ReRh [No. 123]
functional: PET-OMAD-S (machine-learned potential)
cell volume per atom: 14 Å³ per atom

PbSi3C2Ge2 [No. 8], -0.5% biaxial strain in the (001) plane
functional: DFT-PBEsol
cell volume per atom: 18 Å³ per atom

CdHgSSe [P3m1]
functional: DFT-r2SCAN
cell volume per atom: 28 Å³ per atom

WTiSi2 [No. 6], +1.6% uniaxial strain along [100]
functional: PET-MAD-S 1.6 (machine-learned potential)
remark: doubtful: it relaxed to a cell whose proportions differ from the given one's by over 8%
cell volume per atom: 14 Å³ per atom

wadsleyite (magnesium orthosilicate) [No. 74], -0.5% uniaxial strain along [001]
functional: PET-OMAD-S (machine-learned potential)
cell volume per atom: 10 Å³ per atom
lab value: unstrained Mg2SiO4 (Imma): volume 9.63 Å³/atom (diffraction)

CaCu5-type SrCu5 [No. 191]
functional: DFT-PBEsol
cell volume per atom: 15 Å³ per atom
lab value: volume 16.21 Å³/atom (diffraction)

Pd3NiGe2Si2 [Pm], +0.75% uniaxial strain along [100]
functional: DFT-PBE
cell volume per atom: 15 Å³ per atom

TiNb2N3 [No. 139]
functional: PET-MAD-S 1.6 (machine-learned potential)
cell volume per atom: 10 Å³ per atom

MoPBr [No. 187], at 3 GPa
functional: PBE+D3(BJ)
cell volume per atom: 17 Å³ per atom

TaWN2 [Cm], +1.6% biaxial strain in the (001) plane
functional: DFT-r2SCAN
cell volume per atom: 12 Å³ per atom

ZnAl2P2I2 [R3m]
functional: DFT (LDA)
cell volume per atom: 25 Å³ per atom

Ta3VO10 [No. 6], -2% uniaxial strain along [010]
functional: PET-OMat-S (machine-learned potential)
cell volume per atom: 14 Å³ per atom

SnSi4 [R3m], +0.75% biaxial strain in the (0001) plane
functional: DFT-PBEsol
cell volume per atom: 23 Å³ per atom

GeSi3O8 [No. 5], +1.2% uniaxial strain along [010]
functional: AM05
cell volume per atom: 14 Å³ per atom

TaTiRu2Co2 [No. 44], -1.5% biaxial strain in the (010) plane
functional: DFT-PBEsol
cell volume per atom: 13 Å³ per atom

Sr4Al2TaNbO12 [No. 139]
functional: r2SCAN+rVV10
cell volume per atom: 12 Å³ per atom